According to HSE06, In3AlGaPAs4 [C2] has a d$_{min}$(In–first shell) of 2.558 angstrom and a longest In bond length in the first coordination shell of 2.616 angstrom.
According to PBEsol, SrMgCr$_{2}$O$_{8}$ [I$\bar{4}$m2] has an average volume per atom of 13.4 Å3/atom.
According to HSE06, TaWMo$_{4}$CuIr [Pmm2] (+1% biaxial strain in the (010) plane) has an average volume per atom of 15.4 Å3/atom.
According to r²SCAN, L12 Ni$_{3}$Ge has a cell length a of 3.533 angstrom, a ρ of 9.368 g cm⁻³ and a mean NN distance of 2.498 angstrom. Experiment gives it a = 3.574 Å (polycrystal, powder X-ray diffraction).